First-principles data

Calculations on InTa3C [Cmcm] with PET-OMAD-S (machine-learned potential) yield a shear modulus (Hill average) of 77.71 GPa, a Young's modulus (Hill average) of 204.2 GPa, a Poisson's ratio (Hill average) of 0.314, a longitudinal speed of sound in a polycrystal of 4.504 km/s, a transverse speed of sound in a polycrystal of 2.345 km/s and an elastic Debye temperature of 311.7 K.
With PET-MAD-S 1.6 (machine-learned potential), we obtain for ordered In0.2Ga0.4Al0.4N [Cm] a shear modulus (Hill average) of 105.0 GPa, a Young's modulus (Hill average) of 265.4 GPa, a highest zone-centre vibration of the computed cell of 756.3 cm⁻¹, an energy of mixing from Ga3Al2N5 and In3Al2N5 in the Imm2 structure of 17.99 meV/atom, a Poisson's ratio (Hill average) of 0.264 and a Vickers hardness (empirical estimate) of 15.86 GPa.
Calculations on ordered Mg0.4Hg0.2Zn0.4Te [R3m] with PET-OMat-S (machine-learned potential) yield a shear modulus (Hill average) of 14.65 GPa, a Young's modulus (Hill average) of 38.77 GPa, an elastic constant C11 of 56.39 GPa, an elastic constant C12 of 28.20 GPa, an elastic constant C13 of 23.11 GPa and an elastic constant C33 of 67.92 GPa.
Calculations on Au2MgSrGe2 [P-3m1] with PET-OMAD-S (machine-learned potential) yield a shear modulus (Hill average) of 30.84 GPa, a Young's modulus (Hill average) of 80.81 GPa, an elastic constant C11 of 150.3 GPa, an elastic constant C12 of 67.42 GPa, an elastic constant C13 of 40.07 GPa and an elastic constant C33 of 82.81 GPa.
Calculations on Ba2BN2H [R-3m] with PET-MAD-S 1.6 (machine-learned potential) yield a shear modulus (Hill average) of 9.98 GPa, a Young's modulus (Hill average) of 27.09 GPa, an elastic constant C11 of 66.34 GPa, an elastic constant C12 of 28.81 GPa, an elastic constant C13 of 22.68 GPa and an elastic constant C33 of 30.40 GPa.
Calculations on ScCuSe2 [I-42d] with SG4 yield a shear modulus (Hill average) of 5.38 GPa, a Young's modulus (Hill average) of 15.70 GPa, an elastic constant C11 of 72.54 GPa, an elastic constant C12 of 58.04 GPa and an elastic constant C13 of 63.30 GPa.
Calculations on InMgRbCl6 [P312] with PET-OMAD-S (machine-learned potential) yield a shear modulus (Hill average) of 6.54 GPa, a Young's modulus (Hill average) of 17.22 GPa, an elastic constant C11 of 35.77 GPa, an elastic constant C12 of 15.77 GPa, an elastic constant C13 of 11.85 GPa and an elastic constant C33 of 13.29 GPa.
Calculations on ordered Hg0.5Zn0.5Se0.25Te0.75 [P-4m2] with MACE-MPA-0 (machine-learned potential) yield a shear modulus (Hill average) of 16.54 GPa, a Young's modulus (Hill average) of 43.79 GPa, an elastic constant C11 of 68.33 GPa, an elastic constant C12 of 21.20 GPa, an elastic constant C13 of 35.20 GPa and an elastic constant C33 of 53.61 GPa.
Calculations on K2CoF2Br2 [C2/m] with GGA-PBEsol yield a shear modulus (Hill average) of 12.16 GPa, a Young's modulus (Hill average) of 31.43 GPa, a largest spin moment on one atom of 2.432 μB, a Poisson's ratio (Hill average) of 0.292, a longitudinal speed of sound in a polycrystal of 3.382 km/s and a transverse speed of sound in a polycrystal of 1.834 km/s.
With r²SCAN, we obtain for indium phosphide a shear modulus (Hill average) of 34.70 GPa, a Young's modulus (Hill average) of 89.09 GPa, an elastic constant C11 of 98.55 GPa, an elastic constant C12 of 53.69 GPa and an elastic constant C44 of 46.50 GPa. Experiment gives InP (F-43m) a shear modulus of 34 GPa, a Young's modulus of 86 GPa, a C11 of 101.1 GPa, a C12 of 57.6 GPa (cubic ZnS structure) and a C44 of 46 GPa (cubic ZnS structure).
With GGA-PBEsol, we obtain for hexagonal chromium disilicide a shear modulus (Hill average) of 167.1 GPa, a Young's modulus (Hill average) of 396.7 GPa, an elastic constant C11 of 434.3 GPa, an elastic constant C12 of 73.73 GPa and an elastic constant C13 of 111.7 GPa. In experiments on it, the shear modulus is 153.3 GPa (single crystal), the Young's modulus is 347 GPa, the C11 is 372.2 GPa (single crystal), the C12 is 45.3 GPa (single crystal) and the C13 is 82.6 GPa (single crystal).
With MACE-MPA-0 (machine-learned potential), we obtain for ZrHfNb2N4 [P3m1] a shear modulus (Hill average) of 175.2 GPa, a Young's modulus (Hill average) of 443.5 GPa, an elastic constant C11 of 559.8 GPa, an elastic constant C12 of 177.1 GPa, an elastic constant C13 of 206.0 GPa and an elastic constant C33 of 538.7 GPa.
With MACE-MPA-0 (machine-learned potential), we obtain for YSbO4 [I41/amd] a shear modulus (Hill average) of 46.63 GPa, a Young's modulus (Hill average) of 123.5 GPa, an elastic constant C11 of 189.7 GPa, an elastic constant C12 of 55.32 GPa, an elastic constant C13 of 82.26 GPa and an elastic constant C33 of 253.0 GPa.
Calculations on CuLiS [P-6m2] with GGA-PBEsol yield a shear modulus (Hill average) of 10.79 GPa, a Young's modulus (Hill average) of 30.54 GPa, an elastic constant C11 of 147.4 GPa, an elastic constant C12 of 124.6 GPa, an elastic constant C13 of 7.13 GPa and an elastic constant C33 of 68.28 GPa.
With MACE-MPA-0 (machine-learned potential), we obtain for Ta2HfC3 [P-3m1] a shear modulus (Hill average) of 80.41 GPa, a Young's modulus (Hill average) of 220.2 GPa and a Poisson's ratio (Hill average) of 0.369.
Calculations on AlGaS3 [Cc] with PET-OMat-S (machine-learned potential) yield a shear modulus (Hill average) of 23.53 GPa, a Young's modulus (Hill average) of 56.13 GPa, a Poisson's ratio (Hill average) of 0.193, a longitudinal speed of sound in a polycrystal of 4.687 km/s, a transverse speed of sound in a polycrystal of 2.892 km/s and an elastic Debye temperature of 335.1 K.
With PET-OMat-S (machine-learned potential), we obtain for NiTi2La [P4/mmm] a shear modulus (Hill average) of 34.75 GPa, a Young's modulus (Hill average) of 89.49 GPa, an elastic constant C11 of 122.6 GPa, an elastic constant C12 of 45.97 GPa, an elastic constant C13 of 43.95 GPa and an elastic constant C33 of 119.2 GPa.
Calculations on AlInYLa [F-43m] with MACE-MPA-0 (machine-learned potential) yield a shear modulus (Hill average) of 23.05 GPa, a Young's modulus (Hill average) of 60.56 GPa, an elastic constant C11 of 69.14 GPa, an elastic constant C12 of 46.76 GPa, an elastic constant C44 of 37.23 GPa and a Poisson's ratio (Hill average) of 0.314.
With PET-OMat-S (machine-learned potential), we obtain for AlAuNiZr [P-3m1] a shear modulus (Hill average) of 54.43 GPa, a Young's modulus (Hill average) of 144.3 GPa, an elastic constant C11 of 217.1 GPa, an elastic constant C12 of 108.3 GPa, an elastic constant C13 of 93.98 GPa and an elastic constant C33 of 212.3 GPa.
With GGA-PBEsol, we obtain for InTe [Pnnm] a shear modulus (Hill average) of 24.47 GPa, a Young's modulus (Hill average) of 62.93 GPa, a Poisson's ratio (Hill average) of 0.286, a longitudinal speed of sound in a polycrystal of 3.435 km/s, a transverse speed of sound in a polycrystal of 1.880 km/s and an elastic Debye temperature of 203.0 K. As measured, InTe (I4/mcm) has a Debye temperature of 169 K (single crystal, calorimetric, T^3 term of the specific heat).
With PET-OMat-S (machine-learned potential), we obtain for AlIn2N2As [P3m1] a shear modulus (Hill average) of 25.87 GPa, a Young's modulus (Hill average) of 70.65 GPa, an elastic constant C11 of 117.5 GPa, an elastic constant C12 of 62.52 GPa, an elastic constant C13 of 69.10 GPa and an elastic constant C33 of 162.0 GPa.
Calculations on Sc4Fe3RuIn4 [Imm2] with PET-OMat-S (machine-learned potential) yield a shear modulus (Hill average) of 44.15 GPa, a Young's modulus (Hill average) of 114.8 GPa, a highest zone-centre vibration of the computed cell of 274.4 cm⁻¹, an energy of mixing from ScRuIn and ScFeIn in the I4mm structure of 9.378 meV/atom, a Poisson's ratio (Hill average) of 0.300 and a longitudinal speed of sound in a polycrystal of 4.686 km/s.
With PET-OMAD-S (machine-learned potential), we obtain for magnesium tin nitride [I-42d] a shear modulus (Hill average) of 58.79 GPa, a Young's modulus (Hill average) of 152.6 GPa, an elastic constant C11 of 168.1 GPa, an elastic constant C12 of 99.36 GPa, an elastic constant C13 of 105.8 GPa and an elastic constant C33 of 173.9 GPa.
Calculations on ScInTe2 [P63/mmc] with HSE yield a shear modulus (Hill average) of 21.75 GPa, a Young's modulus (Hill average) of 53.86 GPa, an elastic constant C11 of 59.06 GPa, an elastic constant C12 of 19.41 GPa, an elastic constant C13 of 21.16 GPa and an elastic constant C33 of 67.42 GPa.